MACE-MPA-0 (machine-learned potential) run on Zn3Be3Te4Se2 (P1) finished: bulk modulus = 59 GPa
rSCAN run on LiNbO3-type TiMgO3 (R3c) finished: hole mass (harmonic mean over directions) = 1.917 m_e
SevenNet-0 (machine-learned potential) run on CdZr4SiC2 (P-6m2) finished: shear modulus (Hill average) = 45.96 GPa, Young's modulus (Hill average) = 123.4 GPa, elastic constant C11 = 192.8 GPa, elastic constant C12 = 98.26 GPa, elastic constant C13 = 103.1 GPa, elastic constant C33 = 178.5 GPa
AM05 run on Ag5Sr (P6/mmm) finished: formation energy = -0.2 eV per atom
HISS run on Re3N (P-6m2) finished: density of states within about 0.2 eV of the Fermi level = 0.343 states/eV per atom, mean Fermi velocity = 7.354 10⁵ m/s
PET-MAD-S 1.6 (machine-learned potential) run on Be3Cd2S3Se2 (R3m) (remark: without LO-TO splitting) finished: highest zone-center phonon = 622 cm⁻¹
MS1 run on Nb3CrC4 (Pm-3m), +1% biaxial strain in the (001) plane finished: volume = 11 Å³ per atom
r²SCAN run on chalcopyrite LiInSe2 (I-42d) finished: density = 4.410 g/cm³, mean distance to the nearest neighbour = 2.566 Å, lattice constant a = 5.992 Å, lattice constant c = 11.73 Å, mean distance from the Li site to its 4 nearest neighbours = 2.554 Å; vs experiment: a = 5.807, c = 11.81 Å (powder); LiInSe2 (orthorhombic, Pna21): density = 4.47 g/cm³
r²SCAN run on ordered Sc0.5In0.25Al0.25N (Cmmm) finished: bulk modulus = 214 GPa
HSE06 run on Al2GaMn (I4/mmm) (remark: doubtful; without LO-TO splitting) finished: highest zone-center phonon = 294 cm⁻¹
PET-MAD-S 1.6 (machine-learned potential) run on Cd2MgS3 (P-3m1), (0001)-plane biaxial strain: +1.5% finished: volume = 20 Å³ per atom
HSE06 run on Rh3Ir (P-6m2) (remark: doubtful: it includes the strain energy of another functional's geometry) finished: formation energy = 0.1 eV per atom